Calculated properties

Q: What does DFT-r2SCAN give for Ca2Fe3CoSi2P2 (C2)?
A: The volume per atom is 14.5 A^3/atom.

Q: What does mBEEF give for ScZn3GaS6 (R3m)?
A: The volume per atom is 20.9 A^3/atom.

Task: estimate the DFT-PBEsol result for PrNiC2 (Amm2).
Answer: volume per atom 12.5 A^3/atom

Q: What does DFT-HSE06 give for Ni5PtCu4Ga2 (C2/m) (remark: doubtful: it relaxed to a cell whose proportions differ from the given one's by over 8%)?
A: The volume per atom is 11.9 A^3/atom.

Task: estimate the DFT-PBEsol result for CsTlTiF6 (P312).
Answer: volume per atom 22.3 A^3/atom

Q: What does DFT-r2SCAN give for CaTlInBr4 (Cm)?
A: The volume per atom is 35.3 A^3/atom.

Task: estimate the rVV10 result for Bi3SbS3Te3 (Pm) (uniaxial [010] strain of -1.6%).
Answer: volume per atom 30.8 A^3/atom

Task: estimate the DFT-HSE06 result for Ag4Au2TaNbS8 (P-4m2).
Answer: volume per atom 28.1 A^3/atom

Task: estimate the DFT-PBEsol result for Co4P4SeS3 (R3).
Answer: volume per atom 13.0 A^3/atom

Q: What does DFT-PBEsol give for zincblende cadmium(II) sulfide (uniaxial [001] strain of +1%)?
A: The volume per atom is 24.7 A^3/atom.
Measurements on unstrained CdS (F-43m) find a volume of 24.81 Å³/atom (diffraction).

Q: What does DFT (LDA) give for Al2NP (P3m1) (pressure: 1.5 GPa)?
A: The volume per atom is 14.5 A^3/atom.

Task: estimate the DFT-PBEsol result for Mg2HgZnSe4 (P3m1).
Answer: volume per atom 25.8 A^3/atom